Calculated properties

TiCoSi4 [Amm2] / DFT (PBEsol) / density of states within about 0.2 eV of the Fermi level 0.559 states/eV per atom
AlB2-type HfB2 / DFT (PBE) / volume 9.9 Å³ per atom [experimental value: volume = 9.90 Å³/atom (diffraction)]